Computed values

SevenNet-l3i5 (machine-learned potential) run on ZrTiSi2 (Pmc21) finished: cell volume per atom = 16.6 Å3/atom
GFN1-xTB (tight binding) run on RuCo3Si8 (C2/m) finished: cell volume per atom = 14.4 Å3/atom
AM05 run on fluorite-type CuAl2, started as Fm-3m finished: cell volume per atom = 15.7 Å3/atom [observed: CuAl2 (I4/mcm): volume = 14.96 Å³/atom (diffraction)]
DFT-PBEsol run on Ni4CoSi10 (I4/mmm) finished: cell volume per atom = 13.0 Å3/atom
DFT-r2SCAN run on SiGe3O8 (C2), +3% uniaxial strain along [100] finished: cell volume per atom = 14.8 Å3/atom
DFT (LDA) run on ordered Sn0.25Ge0.75Se (Cm) finished: cell volume per atom = 23.2 Å3/atom
DFT-PBEsol run on NbZrPb2O6 (P4mm), +1.2% biaxial strain in the (001) plane finished: cell volume per atom = 14.1 Å3/atom
DFT (LDA) run on TiAg4Se2S2 (P-421m) finished: cell volume per atom = 21.3 Å3/atom